Computed values

According to DD-PBE0, orthorhombic Cs6O2ClBr (Cmmm, #65) has a calculated direct gap E_g,dir of 2.856 eV.

At the revTPSS level, tetragonal scandium manganese silver carbide Sc2MnAgC (P4/mmm, #123) (+0.75% shear strain between [001] and [110]) shows a density of states within about 0.4 eV of the Fermi energy of 0.613 states/eV per atom, a max. atomic spin moment m_s of 2.734 Bohr magnetons, a strain energy of 0.184 meV/atom and a τ_shear of 0.459 GPa.

According to r²SCAN+rVV10, monoclinic SnWSSe3 (Pm, #6) has a mean first-shell distance ⟨R⟩ for the W site of 2.259 angstrom.

At the r²SCAN level, cubic nickel cobalt silicide Ni2CoSi (F-43m, #216) shows a bulk modulus K of 247 GPa.

At the HSE06 level, orthorhombic In3Al2N3Sb2 (Imm2, #44) shows a calculated E_gap of 0.00 eV.

According to PBEsol, Mn3B4 (Immm) (-1% biaxial strain in the (010) plane) has a maximum first-shell bond length around boron of 1.757 angstrom and a strain along the (010) plane normal of 0.623 %.

According to r²SCAN, HfTiMo2Si4 (Pmm2) (at 4.5 GPa) has a maximum first-shell bond length around hafnium of 3.150 angstrom and a volume strain ε_V of -2.655 %.

At the PBEsol level, tetragonal strontium lanthanum niobium oxide SrLa2Nb2O9 (I4/mmm, #139) shows an average volume per atom of 13.7 Å3/atom.

According to LDA, tetragonal intermetallic InBi (P4/nmm, #129) (remark: doubtful: the k-mesh, or the interpolation on it, may be too coarse) has a density of states within about 0.2 eV of the Fermi energy of 0.271 states/eV per atom and an average Fermi velocity of 5.957 10⁵ m/s.

According to Hartree-Fock, orthorhombic scandium iron oxide Sc3FeO6 (Cmc21, #36) (spins ferromagnetic) has a max. atomic spin moment m_s of 4.553 Bohr magnetons.

At the PBEsol level, orthorhombic Cd6MgZnS6Se2 (Fmm2, #42) (+2.4% biaxial strain in the (010) plane) shows an orientationally averaged effective hole mass (harmonic average) of 0.299 mₑ, a strain energy of 7.587 meV/atom and an average in-plane normal stress (+ tensile, − compressive) of 2.189 GPa.

At the LDA level, hexagonal barium cobalt silicide BaCo2Si (P63/mmc, #194) shows a density of states within about 0.2 eV of the Fermi energy of 1.259 states/eV per atom, a DOS spin polarization near E_F of -47.12 % and a max. atomic spin moment m_s of 0.602 Bohr magnetons.

At the HSE06+D3 level, rhombohedral CS14 (R-3m, #166) (at 1 GPa) shows an average volume per atom of 24.9 Å3/atom. Experiment gives CS14 (R-3m) at ambient pressure a volume of 25.30 Å³/atom (diffraction).

According to r²SCAN, sanmartinite (ZnWO4) (on the lattice of MnWO4) has a conduction-band effective mass of 1.50 mₑ.

At the N12 level, tetragonal intermetallic Ti4Mo3 (I4/mmm, #139) shows a density of states within about 0.2 eV of the Fermi energy of 1.508 states/eV per atom.

At the MS1 level, tetragonal BeSc2SiN4 (I-42m, #121) shows an orientationally averaged effective hole mass (harmonic average) of 1.964 mₑ.